Computed values

LiNbO3 in P4mm by PBEsol -> C33 150.4 GPa, C44 37.87 GPa
4H-Ge by r2SCAN -> C33 172.2 GPa, C44 47.11 GPa, Hill-averaged Poisson ratio 0.200, empirically predicted hardness HV 8.401 GPa, aggregate compressional wave velocity VP 5.302 km s⁻¹, aggregate shear-wave velocity VS 3.247 km s⁻¹; vs experiment: Ge (Fd-3m): Poisson's ratio = 0.28, longitudinal speed of sound = 5400 m/s, or 5.4 km/s (low frequency), transverse speed of sound = 3.1 km/s (293 K); Ge (diamond, Fd-3m): Knoop hardness = 800 kgf/mm² (298 K)
TaS4 in P4/mcc by PBEsol -> C33 181.3 GPa, C44 43.20 GPa, Hill-averaged Poisson ratio 0.203, aggregate compressional wave velocity VP 5.158 km s⁻¹, aggregate shear-wave velocity VS 3.150 km s⁻¹, θD from elastic constants 393.8 K
CdSnS2 in R-3m by PBEsol -> C33 94.68 GPa, C44 31.58 GPa, Hill-averaged Poisson ratio 0.330, aggregate compressional wave velocity VP 4.412 km s⁻¹, aggregate shear-wave velocity VS 2.225 km s⁻¹, θD from elastic constants 265.9 K
Cu2GaAlO4 in P-3m1 by PBEsol -> C33 538.9 GPa, C44 33.48 GPa
Hf3Sn3N8 in P-6 by r2SCAN -> C33 265.5 GPa, C44 33.61 GPa
wurtzite InP in P63mc by r2SCAN -> C33 135.6 GPa, C44 28.14 GPa, Hill-averaged Poisson ratio 0.287, empirically predicted hardness HV 5.109 GPa, aggregate compressional wave velocity VP 4.910 km s⁻¹, aggregate shear-wave velocity VS 2.684 km s⁻¹; vs experiment: InP (F-43m): Poisson's ratio = 0.36, microindentation hardness = 4.3 GPa (300 K), longitudinal speed of sound = 5.13 km/s; InP (zincblende, F-43m): transverse speed of sound = 3.103 km/s (300 K, one of two shear modes)
MgCdTe2 in R3m by PBE -> C33 57.26 GPa, C44 11.18 GPa, Hill-averaged Poisson ratio 0.335, aggregate compressional wave velocity VP 3.355 km s⁻¹, aggregate shear-wave velocity VS 1.670 km s⁻¹, θD from elastic constants 170.0 K
LaYAl2O6 in P4/mmm by PBEsol -> C33 380.1 GPa, C44 153.6 GPa
CsRbCa2I6 in P4/mmm, on the lattice of CsRbPb2I6 by PBEsol -> C33 25.59 GPa, C44 4.71 GPa
ScGaN2 in P3m1 by PBE -> C33 197.3 GPa, C44 52.60 GPa
ScCu2InO4 in P-3m1 by LDA -> C33 400.7 GPa, C44 18.08 GPa, Hill-averaged Poisson ratio 0.373, aggregate compressional wave velocity VP 6.080 km s⁻¹, aggregate shear-wave velocity VS 2.736 km s⁻¹, θD from elastic constants 393.3 K
Ga3P2As in P3m1 by PBEsol -> C33 164.5 GPa, C44 44.00 GPa, Hill-averaged Poisson ratio 0.242, empirically predicted hardness HV 7.507 GPa, aggregate compressional wave velocity VP 5.645 km s⁻¹, aggregate shear-wave velocity VS 3.295 km s⁻¹
SnSrTi2O6 in P4/mmm by PBE -> C33 300.8 GPa, C44 95.19 GPa, Hill-averaged Poisson ratio 0.266, aggregate compressional wave velocity VP 7.481 km s⁻¹, aggregate shear-wave velocity VS 4.226 km s⁻¹, θD from elastic constants 606.5 K
wurtzite GaN in P63mc by PBEsol -> C33 383.3 GPa, C44 92.11 GPa, Hill-averaged Poisson ratio 0.259, empirically predicted hardness HV 16.34 GPa, aggregate compressional wave velocity VP 7.374 km s⁻¹, aggregate shear-wave velocity VS 4.205 km s⁻¹; vs experiment: C33 = 398 GPa (single crystal, 300 K), C44 = 105 GPa (wurtzite, single crystal, bulk), Poisson's ratio = 0.183 (298 K), microindentation hardness = 10.2 GPa (wurtzite), longitudinal speed of sound = 7.8 km/s (from the single-crystal elastic constants), transverse speed of sound = 4.44 km/s (from the single-crystal elastic constants)
Hf2ZrSe6 in P-3m1 by PBE+D3(BJ) -> C33 46.10 GPa, C44 14.44 GPa
HfSSe in P3m1 by optB88-vdW -> C33 45.37 GPa, C44 12.34 GPa
GaAlSb2 in R3m by LDA -> C33 112.3 GPa, C44 29.49 GPa
B2NAs in P3m1 by GFN1-xTB (tight binding) -> C33 602.2 GPa, C44 116.2 GPa
wurtzite GaAs in P63mc by PBEsol -> C33 152.4 GPa, C44 33.25 GPa, Hill-averaged Poisson ratio 0.257, empirically predicted hardness HV 6.196 GPa, aggregate compressional wave velocity VP 4.904 km s⁻¹, aggregate shear-wave velocity VS 2.804 km s⁻¹; vs experiment: GaAs (F-43m): Poisson's ratio = 0.24, longitudinal speed of sound = 5.09 km/s (298 K), transverse speed of sound = 3.35 km/s (single crystal, 300 K, piezoelectrically active shear mode); GaAs (zinc blende, F-43m): microindentation hardness = 721 kgf/mm² (20 g load, PMT-3 microhardness tester)
α-NaFeO2-type SrHfN2 in R-3m by rev-vdW-DF2 -> C33 353.6 GPa, C44 108.8 GPa, Hill-averaged Poisson ratio 0.199, aggregate compressional wave velocity VP 6.110 km s⁻¹, aggregate shear-wave velocity VS 3.745 km s⁻¹, θD from elastic constants 507.3 K
wurtzite CdSe in P63mc by PBE -> C33 73.50 GPa, C44 12.67 GPa, Hill-averaged Poisson ratio 0.352, aggregate compressional wave velocity VP 3.467 km s⁻¹, aggregate shear-wave velocity VS 1.658 km s⁻¹, θD from elastic constants 179.1 K; vs experiment: C33 = 83.6 GPa (hexagonal, single crystal, constant electric field), C44 = 13 GPa, Poisson's ratio = 0.37, longitudinal speed of sound = 3.68 km/s (polycrystal, 295 K, ultrasonic pulse-echo), transverse speed of sound = 1.622 km/s (polycrystal, 295 K, ultrasonic pulse-echo), Debye temperature = 181 K
TaAl3 in I4/mmm, on the lattice of VAl3 by PBE -> C33 355.0 GPa, C44 133.9 GPa, Hill-averaged Poisson ratio 0.209, aggregate compressional wave velocity VP 6.909 km s⁻¹, aggregate shear-wave velocity VS 4.188 km s⁻¹, θD from elastic constants 561.9 K
ScInO3 in R3c by PBEsol -> C33 229.0 GPa, C44 71.20 GPa